First-principles data

chalcopyrite AgGaS<sub>2</sub> was studied in r²SCAN, where its r2SCAN electronic dielectric constant equals 6.25. In experiments on AgGaS2 (I-42d), the electronic permittivity is 5.7 (optical reflectivity).
Within r²SCAN, In4SiO8 (C2/m) is found to have a r2SCAN electronic dielectric constant of 3.99.
Within r²SCAN, the magnesium indium selenide Mg<sub>3</sub>In<sub>2</sub>Se<sub>6</sub> (R-3m) is found to have a r2SCAN electronic dielectric constant of 6.22.
Ag2HgSiSeS3 (Pc) was studied in r²SCAN, where its r2SCAN electronic dielectric constant equals 7.06.
Ag<sub>2</sub>HgGeTe<sub>2</sub>S<sub>2</sub> (C2) was studied in r²SCAN, where its r2SCAN electronic dielectric constant equals 10.88.
the barium lutetium oxide Ba<sub>4</sub>Lu<sub>6</sub>O<sub>13</sub> (Iba2) was studied in r²SCAN, where its r2SCAN electronic dielectric constant equals 3.89.
Within r²SCAN, the indium vanadium oxide InVO<sub>4</sub> (I4<sub>1</sub>/amd) is found to have a r2SCAN electronic dielectric constant of 4.44.
Within r²SCAN, Sb3AsS6 (Pmc21) is found to have a r2SCAN electronic dielectric constant of 11.48.
the calcium tin sulfide CaSn<sub>3</sub>S<sub>4</sub> (Pm) was studied in r²SCAN, where its r2SCAN electronic dielectric constant equals 13.43.
Ruddlesden–Popper Ba<sub>3</sub>Sn<sub>2</sub>O<sub>7</sub> was studied in r²SCAN, where its r2SCAN electronic dielectric constant equals 4.11.
Ge<sub>2</sub>SiSe<sub>6</sub> (I-42d) was studied in r²SCAN, where its r2SCAN electronic dielectric constant equals 6.63.
Within r²SCAN, Ag<sub>2</sub>TeO<sub>4</sub> (C2/c) is found to have a r2SCAN electronic dielectric constant of 5.44.
In<sub>8</sub>Te<sub>12</sub>S<sub>3</sub> (C2/c) was studied in r²SCAN, where its r2SCAN electronic dielectric constant equals 11.08.
Within r²SCAN, the lanthanum zinc oxide La<sub>2</sub>ZnO<sub>4</sub> (P4<sub>2</sub>/ncm) is found to have a r2SCAN electronic dielectric constant of 4.70.
Bi2CdS4 (R-3m) was studied in r²SCAN, where its r2SCAN electronic dielectric constant equals 11.06.
Within r²SCAN, Ca2Pt3O8 (R-3m) is found to have a r2SCAN electronic dielectric constant of 5.20.